DFT results

Calculations on Bi2F12Mn (space group P1) with r2SCAN+U yield a dE_g/dP of -88.0 meV/GPa, a calculated band-gap deformation potential dE_g/d ln V of 2.09 eV, a calculated direct band gap deformation potential ∂Eg,dir/∂ln V of 2.01 eV, a logarithmic volume derivative of the magnetic moment of 0.02 and a bulk modulus of 23.7 GPa.

Calculations on KMo3O14P2 (space group P21/m) with r2SCAN+U yield a dE_g/dP of -12.8 meV/GPa, a calculated band-gap deformation potential dE_g/d ln V of 0.40 eV, a calculated direct band gap deformation potential ∂Eg,dir/∂ln V of 0.33 eV, a logarithmic volume derivative of the magnetic moment of 0.01 and a bulk modulus of 31.2 GPa.

With r2SCAN meta-GGA, we obtain for AgLa2S4 (space group P21/c) a dE_g/dP of -35.7 meV/GPa, a calculated band-gap deformation potential dE_g/d ln V of 2.38 eV, a calculated direct band gap deformation potential ∂Eg,dir/∂ln V of 1.77 eV and a bulk modulus of 66.5 GPa.

With r2SCAN meta-GGA, we obtain for GaO4P (space group I-4) a dE_g/dP of 34.0 meV/GPa, a calculated band-gap deformation potential dE_g/d ln V of -0.85 eV, a calculated direct band gap deformation potential ∂Eg,dir/∂ln V of -2.76 eV and a bulk modulus of 24.9 GPa.

With r2SCAN+rVV10, we obtain for AsCs2H (space group Cmcm) a dE_g/dP of 84.7 meV/GPa, a calculated band-gap deformation potential dE_g/d ln V of -0.95 eV, a calculated direct band gap deformation potential ∂Eg,dir/∂ln V of -1.27 eV and a bulk modulus of 11.2 GPa.

With r2SCAN+rVV10, we obtain for Ag2GeS4Sr (space group Pmn21) a dE_g/dP of 27.7 meV/GPa, a calculated band-gap deformation potential dE_g/d ln V of -1.13 eV, a calculated direct band gap deformation potential ∂Eg,dir/∂ln V of -2.75 eV and a bulk modulus of 40.9 GPa.

Calculations on chromium jarosite (Cr3H6KO14S2) with r2SCAN+U yield a dE_g/dP of 3.0 meV/GPa, a calculated band-gap deformation potential dE_g/d ln V of -0.15 eV, a calculated direct band gap deformation potential ∂Eg,dir/∂ln V of -0.22 eV, a logarithmic volume derivative of the magnetic moment of 0.08 and a bulk modulus of 51.1 GPa.

Calculations on SrSn2Te3 (space group P-3m1) with r2SCAN+rVV10 yield a dE_g/dP of -41.7 meV/GPa, a calculated band-gap deformation potential dE_g/d ln V of 1.77 eV, a calculated direct band gap deformation potential ∂Eg,dir/∂ln V of 1.77 eV and a bulk modulus of 42.5 GPa.

With r2SCAN+rVV10, we obtain for Ca2MgSn3Te6 (space group C2/m) a dE_g/dP of -93.4 meV/GPa, a calculated band-gap deformation potential dE_g/d ln V of 4.06 eV, a calculated direct band gap deformation potential ∂Eg,dir/∂ln V of 1.54 eV and a bulk modulus of 43.4 GPa.

With r2SCAN meta-GGA, we obtain for BiRh2SbTi2 (space group Pm) a dE_g/dP of 5.0 meV/GPa, a calculated band-gap deformation potential dE_g/d ln V of -0.73 eV, a calculated direct band gap deformation potential ∂Eg,dir/∂ln V of -0.77 eV and a bulk modulus of 145 GPa.

With r2SCAN+rVV10, we obtain for PbS3Sn (space group Pnma) a dE_g/dP of -87.2 meV/GPa, a calculated band-gap deformation potential dE_g/d ln V of 2.98 eV, a calculated direct band gap deformation potential ∂Eg,dir/∂ln V of 3.29 eV and a bulk modulus of 34.2 GPa.

Calculations on Ba5N6Ti2 (space group P-1) with r2SCAN meta-GGA yield a dE_g/dP of 21.6 meV/GPa, a calculated band-gap deformation potential dE_g/d ln V of -1.37 eV, a calculated direct band gap deformation potential ∂Eg,dir/∂ln V of -0.93 eV and a bulk modulus of 63.2 GPa.

Calculations on Ag2F11Sr (space group I4/mcm) with r2SCAN meta-GGA yield a dE_g/dP of -20.9 meV/GPa, a calculated band-gap deformation potential dE_g/d ln V of 0.92 eV, a calculated direct band gap deformation potential ∂Eg,dir/∂ln V of 0.82 eV, a logarithmic volume derivative of the magnetic moment of 0.43 and a bulk modulus of 44.0 GPa.

With r2SCAN meta-GGA, we obtain for Mg2TiTa2N6 (space group C2/m) a dE_g/dP of -8.5 meV/GPa, a calculated band-gap deformation potential dE_g/d ln V of 1.51 eV, a calculated direct band gap deformation potential ∂Eg,dir/∂ln V of 0.74 eV and a bulk modulus of 178 GPa.

As measured, MoTe2 (P63/mmc) has a bulk modulus of 39.4 GPa (by x-ray diffraction under pressure, on a powder). With r2SCAN+rVV10, we obtain for 3R-MoTe2 (space group R3m) a dE_g/dP of -104 meV/GPa, a calculated band-gap deformation potential dE_g/d ln V of 3.30 eV, a calculated direct band gap deformation potential ∂Eg,dir/∂ln V of -0.80 eV and a bulk modulus of 31.8 GPa.

With r2SCAN meta-GGA, we obtain for PdS2Sr (space group Cmcm) a dE_g/dP of -105 meV/GPa, a calculated band-gap deformation potential dE_g/d ln V of 4.80 eV, a calculated direct band gap deformation potential ∂Eg,dir/∂ln V of 4.78 eV and a bulk modulus of 45.9 GPa.

With r2SCAN meta-GGA, we obtain for HORb (space group P21/m) a dE_g/dP of 162 meV/GPa, a calculated band-gap deformation potential dE_g/d ln V of -3.29 eV, a calculated direct band gap deformation potential ∂Eg,dir/∂ln V of -3.51 eV and a bulk modulus of 20.3 GPa.

Calculations on C3Ca3N3Rh (space group P63/m) with r2SCAN meta-GGA yield a dE_g/dP of -7.9 meV/GPa, a calculated band-gap deformation potential dE_g/d ln V of 0.56 eV, a calculated direct band gap deformation potential ∂Eg,dir/∂ln V of 0.59 eV and a bulk modulus of 70.4 GPa.

With r2SCAN meta-GGA, we obtain for Ba3MgRuIrO9 (space group P-3m1) a dE_g/dP of -5.3 meV/GPa, a calculated band-gap deformation potential dE_g/d ln V of 0.61 eV, a calculated direct band gap deformation potential ∂Eg,dir/∂ln V of 0.61 eV, a logarithmic volume derivative of the magnetic moment of 0.40 and a bulk modulus of 116 GPa.

With r2SCAN+rVV10, we obtain for La4N2Te3 (space group Pnma) a dE_g/dP of -28.9 meV/GPa, a calculated band-gap deformation potential dE_g/d ln V of 1.55 eV, a calculated direct band gap deformation potential ∂Eg,dir/∂ln V of 1.97 eV and a bulk modulus of 53.7 GPa.

With r2SCAN meta-GGA, we obtain for Ba2LaO6Ru (space group R-3) a dE_g/dP of -4.8 meV/GPa, a calculated band-gap deformation potential dE_g/d ln V of 0.63 eV, a calculated direct band gap deformation potential ∂Eg,dir/∂ln V of 0.96 eV, a logarithmic volume derivative of the magnetic moment of 0.11 and a bulk modulus of 132 GPa.

Calculations on Cl7CsTi2 (space group P21/m) with r2SCAN+U+rVV10 yield a dE_g/dP of -43.0 meV/GPa, a calculated band-gap deformation potential dE_g/d ln V of 0.73 eV, a calculated direct band gap deformation potential ∂Eg,dir/∂ln V of 0.63 eV, a logarithmic volume derivative of the magnetic moment of 0.07 and a bulk modulus of 17.1 GPa.

Calculations on C20H20Br4I2N4 (space group P-1) with r2SCAN+rVV10 yield a dE_g/dP of -39.6 meV/GPa, a calculated band-gap deformation potential dE_g/d ln V of 0.50 eV, a calculated direct band gap deformation potential ∂Eg,dir/∂ln V of 0.33 eV and a bulk modulus of 12.6 GPa.

With r2SCAN meta-GGA, we obtain for BiO6SbW (space group C2) a dE_g/dP of -170 meV/GPa, a calculated band-gap deformation potential dE_g/d ln V of 8.88 eV, a calculated direct band gap deformation potential ∂Eg,dir/∂ln V of 8.34 eV and a bulk modulus of 52.1 GPa.

Calculations on Bi2BrO4Tb (space group P4/mmm) with r2SCAN meta-GGA (remark: 4f levels left out) yield a dE_g/dP of -37.9 meV/GPa, a calculated band-gap deformation potential dE_g/d ln V of 2.52 eV, a calculated direct band gap deformation potential ∂Eg,dir/∂ln V of 1.81 eV and a bulk modulus of 66.5 GPa.

With r2SCAN+rVV10, we obtain for Ag2F4MoO2 (space group C2/m) a dE_g/dP of -41.3 meV/GPa, a calculated band-gap deformation potential dE_g/d ln V of 1.83 eV, a calculated direct band gap deformation potential ∂Eg,dir/∂ln V of 1.25 eV and a bulk modulus of 44.4 GPa.

With r2SCAN+rVV10, we obtain for C26H24N2O6 (space group P-1) a dE_g/dP of -56.6 meV/GPa, a calculated band-gap deformation potential dE_g/d ln V of 0.76 eV, a calculated direct band gap deformation potential ∂Eg,dir/∂ln V of 0.58 eV and a bulk modulus of 13.4 GPa.

With r2SCAN meta-GGA, we obtain for Cu2F8Sr (space group I-4) a dE_g/dP of -3.5 meV/GPa, a calculated band-gap deformation potential dE_g/d ln V of 0.12 eV, a calculated direct band gap deformation potential ∂Eg,dir/∂ln V of 0.12 eV and a bulk modulus of 35.3 GPa.

With r2SCAN+rVV10, we obtain for AlInS4Sr (space group Cmcm) a dE_g/dP of 39.9 meV/GPa, a calculated band-gap deformation potential dE_g/d ln V of -2.14 eV, a calculated direct band gap deformation potential ∂Eg,dir/∂ln V of -2.14 eV and a bulk modulus of 53.8 GPa.

With r2SCAN meta-GGA, we obtain for Ba6Cu3N5 (space group P42mc) a dE_g/dP of 14.8 meV/GPa, a calculated band-gap deformation potential dE_g/d ln V of -0.81 eV, a calculated direct band gap deformation potential ∂Eg,dir/∂ln V of -1.60 eV and a bulk modulus of 54.3 GPa.

Calculations on C6H18N2O6S2Zn (space group C2/c) with r2SCAN+rVV10 yield a dE_g/dP of 65.8 meV/GPa, a calculated band-gap deformation potential dE_g/d ln V of -1.08 eV, a calculated direct band gap deformation potential ∂Eg,dir/∂ln V of -1.03 eV and a bulk modulus of 16.4 GPa.

Calculations on CsVOCl4 (space group C2) with r2SCAN+rVV10 yield a dE_g/dP of -5.4 meV/GPa, a calculated band-gap deformation potential dE_g/d ln V of 0.07 eV, a calculated direct band gap deformation potential ∂Eg,dir/∂ln V of 0.05 eV and a bulk modulus of 13.6 GPa.